Simulation summary

With AMSET (on r²SCAN's bands), we obtain for monoclinic InTeSe [No. 14] a μ<sub>n</sub> in the cell of 115.4 cm² V⁻¹ s⁻¹ and a μ<sub>h</sub> in the photovoltaic cell of 45.9 cm² V⁻¹ s⁻¹.

Calculations on monoclinic Li<sub>2</sub>B<sub>2</sub>Se<sub>5</sub> [No. 15] with G0W0@r²SCAN yield an offset of the lowest direct bandgap above the fundamental bandgap in one-shot GW before excitonic corrections of 0.21 eV.

Calculations on B1 magnesium monosulfide with diffusion Monte Carlo on cohesion (with LDA's fixed nodes) yield a DMC cohesive energy of 3.93 eV per atom. Experiment gives it a cohesive energy of 739 kJ/mol (heats of formation).

With r2SCAN meta-GGA, we obtain for cubic HfZn(211) [No. 221] a WF of 3.89 eV.

Calculations on tetragonal BaZnPF [No. 129] with r2SCAN meta-GGA yield a ΔH<sub>f</sub> of -2.11 eV per atom.

With r2SCAN meta-GGA, we obtain for the (11-1) surface of Ag3F8 [P21/c] an ionization energy of 8.74 eV.

Calculations on rhombohedral barium hypomanganate [No. 166] with r2SCAN meta-GGA yield a G-modulus of 35 GPa and a Young's modulus of 91 GPa.

Calculations on the (111) surface of SrLaAu3 [Cmcm] with DFT (PBEsol) yield a surface energy σ of 0.76 J m-2.

With r2SCAN meta-GGA, we obtain for tetragonal Ti<sub>4</sub>Ni<sub>4</sub>Ge<sub>7</sub>(101) [No. 139] (without spin polarization) a surface energy σ of 1.51 J m-2.

Calculations on TlSe-type In<sub>0.5</sub>Ga<sub>0.5</sub>Te(310) [No. 140] with r2SCAN meta-GGA yield a surface energy σ of 0.21 J m-2.

Calculations on the (121) surface of VPt4 [I4/m] with r2SCAN meta-GGA yield a surface energy σ of 1.73 J m-2.

With r2SCAN meta-GGA, we obtain for Sr2ZnMoO6 [Fm-3m] (no spin) a ΔH<sub>f</sub> of -2.58 eV per atom.

Calculations on magnesium monoxide with r2SCAN meta-GGA yield a ΔH<sub>f</sub> of -3.00 eV per atom. When it is measured, the formation enthalpy is -601.7 kJ/mol (298 K, Kubaschewski thermochemical tables).

With optB86b-vdW, we obtain for monoclinic Cu<sub>2</sub>Te<sub>3</sub> [No. 12] a density of 7.33 g/cm3, an energy relative to competing phases of 34 meV/atom and a D(E<sub>F</sub>) of 0.41 per eV per atom.

With OFR2, we obtain for hexagonal Ta<sub>4</sub>AlC<sub>3</sub> [No. 194] a ΔH<sub>f</sub> of -0.64 eV per atom.

Calculations on trigonal PtAu<sub>2</sub> [No. 164] with r2SCAN meta-GGA yield a ΔH<sub>f</sub> of 0.01 eV per atom.

Calculations on ThNiIn [P-62m] with r²SCAN+rVV10 yield a ΔH<sub>f</sub> of -0.53 eV per atom.

With r2SCAN meta-GGA, we obtain for orthorhombic Sr<sub>3</sub>Al<sub>2</sub>Ge<sub>2</sub> [No. 71] a ΔH<sub>f</sub> of -0.60 eV per atom.

Calculations on orthorhombic Mn<sub>3</sub>Al<sub>2</sub>B<sub>2</sub> [No. 65] with r2SCAN meta-GGA yield a density of 5.22 g/cm3, an energy relative to competing phases of 33 meV/atom, a crystal binding energy relative to isolated atoms of 4.53 eV per atom and a D(E<sub>F</sub>) of 0.38 per eV per atom.

With r2SCAN meta-GGA, we obtain for rhombohedral Ru<sub>2</sub>FeSi [No. 166] a G-modulus of 136 GPa and a Young's modulus of 346 GPa.

With the RPA on formation and cohesion (on r²SCAN's orbitals), we obtain for weberite-type calcium pyroantimonate a ΔE<sub>f</sub>^RPA of -2.38 eV per atom and a cohesive energy in the random-phase approximation of 4.72 eV per atom.

Calculations on rhombohedral CdAl<sub>4</sub>Sb<sub>4</sub>S [No. 160] with r²SCAN+rVV10 yield a density of 4.33 g/cm3, an energy relative to competing phases of 16 meV/atom and a crystal binding energy relative to isolated atoms of 3.42 eV per atom.

With r2SCAN meta-GGA, we obtain for monoclinic GeSi<sub>2</sub>O<sub>6</sub>(11-1) [No. 15] an ionization energy of 8.57 eV.

With r2SCAN meta-GGA, we obtain for Co2Pd3 [R-3m] (remark: not an altermagnet) a degree of spin polarisation of a current flowing in the best direction of 0.00 %, a max. AM spin splitting of 0.00 eV and an average altermagnetic spin splitting of 0.000 eV.

Calculations on tetragonal FeRh<sub>2</sub>Cd [No. 123] with r2SCAN meta-GGA yield a bulk modulus B<sub>0</sub> of 178 GPa.

With r2SCAN meta-GGA, we obtain for MnOs [Pm-3m] an average volume per atom of 13.4 Å^3/atom.

With r²SCANh, we obtain for orthorhombic barium zinc oxysulfide [No. 63] a computed smallest direct gap of 3.70 eV, a density of 5.35 g/cm3 and an energy relative to competing phases of -12 meV/atom.

With DD-RSH-CAM with spin-orbit coupling, we obtain for monoclinic ordered ZnSiAs<sub>0.5</sub>P<sub>1.5</sub> [No. 5] a computed difference between the lowest direct and fundamental band gaps (E<sub>dir</sub> − E<sub>g</sub>) in DD-RSH-CAM of 0.00 eV.

Calculations on tetragonal MnPd<sub>4</sub>(001) [No. 87] with r2SCAN meta-GGA yield a WF of 4.74 eV.

Calculations on Bi2CoMnO6 [C2/c] with r²SCAN+U yield a largest atom-resolved magnetic moment of 2.75 μB, a net magnetization of 0.59 T and a magnetic energy difference ΔE = E<sub>other</sub> − E<sub>FM</sub> (lowest-energy other order) of 7 meV per magnetic atom.

Calculations on tetragonal ordered Sr<sub>0.5</sub>Ca<sub>0.5</sub>O<sub>2</sub> [No. 123] with r2SCAN meta-GGA yield a computed energy gap of 3.47 eV.

Calculations on tetragonal Th<sub>3</sub>Si<sub>2</sub>(211) [No. 127] with r2SCAN meta-GGA yield a WF of 3.16 eV.